formula  space group  system  functional  remark  result  experiment
Ti₄Ta₃VC₈  C2/m  -1.2% strain applied along the [001] axis  PET-OMAD-S (machine-learned potential)  -  cell volume per atom 10 Å³ per atom  -
ordered Sc₀.₈In₀.₂N  R3̄m  (0001) in-plane biaxial strain of -2%  LDA  -  unit-cell edge length a 3.109 Å; lattice constant c 38.93 Å; density ρ 5.574 g cm⁻³; mean NN distance 2.204 Å; minimum first-shell distance around N 2.184 Å; distance from nitrogen to the furthest atom in its first coordination sphere 2.263 Å  -
PdRu  P4/mmm  on the lattice of NiRu  PBE  -  stiffness matrix element C13 415.2 GPa; stiffness matrix element C33 653.0 GPa; stiffness matrix element C44 288.7 GPa; Poisson's ratio (Voigt–Reuss–Hill average) 0.321; polycrystalline P-wave velocity 7.410 km s⁻¹; transverse elastic wave velocity in the polycrystal 3.807 km s⁻¹  -
Hf5CuSn3  P63/mcm  +2.4% uniaxial strain along [0001]  PBEsol  -  density of states within about 0.4 eV of the Fermi energy 0.729 states/eV per atom; E_strain 7.157 meV/atom; axial stress under uniaxial loading (tensile positive) 4.808 GPa  -
HfTiC  R3m  (101̄0) in-plane biaxial strain of +0.5%  PBEsol  -  cell volume per atom 15 Å³ per atom  -
Ba₂GaTaO₆  P4/mmm  -  PBEsol  doubtful  orientationally averaged effective hole mass (harmonic average) 1.440 m₀  -
romarchite (SnO)  -  input structure in space group P4/nmm  r2SCAN+D3(BJ)-ATM  -  cell volume per atom 17 Å³ per atom  volume = 18.13 Å³/atom (296 K, diffraction)
YGaAlN₃  Cm  -  PET-OMAD-S (machine-learned potential)  -  E_f -1.2 eV per atom  -
Ga2AlAs3  P3m1  +2.4% biaxial strain in the (0001) plane  PBEsol  doubtful  distance from arsenic to the furthest atom in its first coordination sphere 2.495 Å  -
VSi5C6  P-4m2  at 5 GPa  PBE  -  cell volume per atom 10 Å³ per atom  -
Ta  I4/mmm  -  PBE  -  density ρ 16.12 g cm⁻³; mean NN distance 2.798 Å; unit-cell edge length a 2.798 Å; lattice constant c 4.760 Å; mean Ta-site bond distance (CN = 12) 2.996 Å  Ta (Im-3m): density = 16.6 g/cm³ (bulk)
Al4PN3  P-43m  on the lattice of Ga4PN3  PBE  without LO-TO splitting  highest optical phonon frequency at Γ 544 cm-1  -
Ni4AlAs3  P-3m1  P-3m1 order with 12% unlike pairs  PBEsol  -  density of states within about 0.4 eV of the Fermi energy 0.523 states/eV per atom; configurational energy (P6̄m2 ordering taken as zero) 16.60 meV/atom  -
SnSiO4  Cc  -  MACE-MPA-0 (machine-learned potential)  -  B0 23 GPa  -
Mo₆NiS₈  R3̄  -  SevenNet-l3i5 (machine-learned potential)  -  cell volume per atom 18 Å³ per atom  -
Sc₄YN₅  C2/m  -  PET-MAD-S 1.6 (machine-learned potential)  -  B0 179 GPa  -
CsCdIBr₂  P4/mmm  -  PBEsol  doubtful: it includes the strain energy of another functional's geometry  E_f -1.3 eV per atom  -
CdHgZnSe3  Imm2  -  PBEsol  -  cell volume per atom 26 Å³ per atom  -
CdSnO3  Pnma  -  PBE0@PBE  -  theoretical smallest direct gap 2.853 eV  band gap = 3.0 eV (powder)
MgY₂Se₄  P6̄m2  -  PBE  -  static dielectric constant ε0 14  -
CuInO₂  P4mm  -  PBE  -  density of states within about 0.2 eV of the Fermi energy 0.375 states/eV per atom; Fermi velocity averaged over the Fermi surface 4.858 10⁵ m/s  -
ordered W₀.₅Mo₀.₅Te₂  -  2D form, strained +0.8% along both in-plane axes  HSE06  -  CBM depth below vacuum 3.7 eV  -
TiMoCo₄  F4̄3m  -  MACE-MPA-0 (machine-learned potential)  -  frequency of the lowest Γ-point optical mode (negative values denote imaginary frequencies) 36.43 cm-1  -
La₂NiSiO₆  P4/mmm  -  SevenNet-0 (machine-learned potential)  -  cell volume per atom 11 Å³ per atom  -
Pb3SnO  Pm-3m  -  MACE-MPA-0 (machine-learned potential)  -  polycrystalline P-wave velocity 3.012 km s⁻¹; transverse elastic wave velocity in the polycrystal 1.341 km s⁻¹; Debye temperature ΘD from the average sound velocity 151.9 K  -
BiLaO3  Pmm2  -  SevenNet-0+D3(BJ) (machine-learned potential)  -  frequency of the lowest Γ-point optical mode (negative values denote imaginary frequencies) -156.8 cm-1  -
Hf₂CoRu₃Si₄  C222  -  MACE-MPA-0 (machine-learned potential)  without LO-TO splitting  highest optical phonon frequency at Γ 478 cm-1  -
CdHgSe2  R3m  -  LDA  -  cell volume per atom 28 Å³ per atom  -
hcp Hf  P63/mmc  -  r²SCAN  -  cell volume per atom 22 Å³ per atom  volume = 22.38 Å³/atom (diffraction)
TiNiCoAl  P4mm  -  rSCAN  -  density of states within about 0.2 eV of the Fermi energy 0.448 states/eV per atom; Fermi velocity averaged over the Fermi surface 4.165 10⁵ m/s; DOS spin polarization near EF 38.00 %; highest spin moment of any atom 1.234 Bohr magnetons  -
Ag₅Hg  P3m1  -  LDA  -  density of states within about 0.4 eV of the Fermi energy 0.274 states/eV per atom  -
Sc3GaO6  R3  -  revTPSS  doubtful  orientationally averaged effective hole mass (harmonic average) 1.218 m₀  -